First-principles data

Cu2SiP2 (Pmmm, #47) (P = 5 GPa) was studied in DFT (PBEsol) (remark: doubtful), where its average DOS within approximately ±0.2 eV of the Fermi level equals 0.386 states/eV per atom.
Within DFT (PBE), Cd2SnGeO6 (R3) (remark: doubtful) is found to have a computed energy band gap of 0.67 eV.
PdTe2 (Pa-3, #205) (P = 4 GPa) was studied in DFT (PBE) (remark: without LO-TO splitting), where its highest optical phonon frequency at Γ equals 169 cm⁻¹.
In the lab, ZnTiO3 (R-3) shows a static permittivity of 19 (ceramic, at 10 GHz). Within DFT (PBEsol), ilmenite-type ZnTiO3 (R-3) is found to have a low-frequency dielectric constant of 25.4.
ordered TiSi0.75Ge0.25 (P2/m, #10) (+1% biaxial strain parallel to (001)) was studied in DFT (PBEsol), where its average DOS within approximately ±0.2 eV of the Fermi level equals 0.546 states/eV per atom.
In the lab, SnAu (P63/mmc) shows a formation enthalpy of -30.5 kJ/mol (hexagonal, 298 K). NiAs-type SnAu was studied in DFT (PBE), where its heat of formation equals -0.19 eV/atom.
ReO3-type WO3 (+1% biaxial strain parallel to (110)) was studied in DFT (PBEsol), where its E(ε) − E(0) equals 3.537 meV/atom and its average in-plane normal stress (+ tensile, − compressive) equals 4.333 GPa.
Within GFN1-xTB (tight binding), HgPb3Te4 (R-3m, #166) is found to have an elastic constant C44 of 81.21 GPa, a Poisson's ratio (Hill) of 0.300, a longitudinal acoustic velocity (polycrystalline average) of 3.886 km s⁻¹, a transverse wave speed cT in a polycrystalline solid of 2.075 km s⁻¹ and an elastic-constant Debye temperature TD of 223.5 K.
Pb2TiSiO6 (Fm-3m) was studied in r2SCAN meta-GGA, where its harmonic average of the effective mass of holes over crystal directions equals 0.459 m0.
Within DFT (PBE), ReMoC2S2 (P2/m, #10) is found to have a volume per atom of 14.5 Å3/atom.
Within HSE06@PBE, GaAlAs2 (Cm) (-1.6% uniaxial strain along [100]) is found to have a computed energy band gap of 1.83 eV.
ordered Hf0.5Zr0.5O2 (P-4m2, #115) (+1.6% biaxial strain parallel to (001)) was studied in DFT (PBEsol), where its E(ε) − E(0) equals 9.627 meV/atom and its average in-plane normal stress (+ tensile, − compressive) equals 8.995 GPa.
Within MACE-MPA-0 (machine-learned potential), NiPtTi2Si2 (P21/m, #11) is found to have a volume per atom of 14.2 Å3/atom.
Within DFT (PBEsol), NbSn2Te6 (C2/m) is found to have a theoretical density of 6.910 g/cm³, a mean nearest-neighbour distance of 2.856 Å, an a-axis lattice constant of 22.46 Å, a b-axis length of 3.804 Å, a unit cell dimension c of 6.176 Å and a conventional unit-cell parameter β of 93.36 °.
Within DFT-LDA, TiSi2O6 (C222, #21) (-1.2% biaxial strain parallel to (100)) is found to have a harmonic average of the effective mass of holes over crystal directions of 2.012 m0, an E(ε) − E(0) of 2.401 meV/atom and an average in-plane normal stress (+ tensile, − compressive) of -1.899 GPa.
Experiment gives MgZn3O4 (alloy, P63mc) a band gap of 3.83 eV (film, optical absorption). MgZn3O4 (P-43m) (-1.5% uniaxial strain along [001]) was studied in HSE06 hybrid DFT, where its computed minimum direct energy gap equals 2.900 eV.